First-principles data

With r²SCAN, we obtain for LiTi₂Mn₆O₁₃ [R3̄, #148] a total magnetic moment per atom of 1.14 Bohr magnetons per atom. Calculations on LiMnNbO₄ [P4₃22, #95] with GGA-PBEsol (remark: not the ground state) yield a total magnetic moment per atom of 0.71 Bohr magnetons per atom. Calculations on In₂AsSb [P4̄m2, #115] with r²SCAN yield a volume of 31.8 A^3/atom. With GGA-PBE, we obtain for InOF [Fddd, #70] a volume of 13.2 A^3/atom. When it is measured, the volume is 12.48 Å³/atom (diffraction).